{"compound": "Cr2Ti3N5", "space_group": "C2/m, no. 12", "method": "GGA-PBEsol", "density of states within about 0.4 eV of the Fermi level [states/eV per atom]": 0.397, "spin polarisation near the Fermi level [%]": -15.25, "largest spin moment on one atom [μB]": 1.780}
{"compound": "VTiZrN3", "space_group": "P3m1, no. 156", "method": "GGA-PBE", "density of states within about 0.4 eV of the Fermi level [states/eV per atom]": 0.549}
{"compound": "rocksalt titanium(IV) carbide", "space_group": "Fm-3m, no. 225", "system": "nitrogen substitutional on carbon, 1 in every 16 substituted", "method": "r²SCAN", "density of states within about 0.4 eV of the Fermi level [states/eV per atom]": 0.144}
{"compound": "rock-salt TaC", "space_group": "Fm-3m", "system": "neutral C interstitial, 32-atom cell", "method": "r²SCAN", "density of states within about 0.4 eV of the Fermi level [states/eV per atom]": 0.273}
{"compound": "Pd6SiGe2", "space_group": "P-6", "method": "revPBE", "density of states within about 0.4 eV of the Fermi level [states/eV per atom]": 0.217}
{"compound": "1H-CaAlSi", "space_group": "P-6m2", "method": "GGA-PBE", "density of states within about 0.4 eV of the Fermi level [states/eV per atom]": 0.354}
{"compound": "face-centered cubic iridium", "experimental value": "Ir (Fm-3m): product of resistivity and mean free path 3.8 10⁻¹⁶ Ω m² (film, 295 K, by Fuchs' model, Fuchs-Sondheimer fit of resistivity against thickness)", "method": "revTPSS", "density of states within about 0.4 eV of the Fermi level [states/eV per atom]": 0.986, "Drude plasma energy (mean over directions) [eV]": 10.43, "resistivity times mean free path, ρλ (mean over directions) [10⁻¹⁶ Ω m²]": 3.742}
{"compound": "Ni16V6Si7", "space_group": "Fm-3m, no. 225", "system": "neutral silicon vacancy (site 2 of 2), 29 atoms per supercell", "method": "GGA-PBE", "density of states within about 0.4 eV of the Fermi level [states/eV per atom]": 0.949, "spin polarisation near the Fermi level [%]": 21.14, "net spin moment of the cell [μB]": 6.295, "largest spin moment on one atom [μB]": 0.762}
{"compound": "Nb3Zr2Si2N3", "space_group": "Cm, no. 8", "method": "LDA", "density of states within about 0.4 eV of the Fermi level [states/eV per atom]": 0.464}
{"compound": "Ti3VSi2Ge2", "space_group": "Pmmm", "system": "Al substituting for Ge, under -1.6% of biaxial strain in the (001) plane (on the ordered crystal's own axes), 25% Al", "method": "GGA-PBEsol", "density of states within about 0.4 eV of the Fermi level [states/eV per atom]": 0.713}
{"compound": "RhThSi3", "space_group": "I4mm, no. 107", "system": "neutral silicon on the rhodium site, 25 atoms per supercell", "method": "r2SCAN+SOC", "density of states within about 0.4 eV of the Fermi level [states/eV per atom]": 0.424}
{"compound": "PdTi3Si4", "space_group": "Pm, no. 6", "system": "bismuth substitutional on silicon (site 4 of 4), with 12.5% bismuth", "method": "TPSS", "density of states within about 0.4 eV of the Fermi level [states/eV per atom]": 0.594}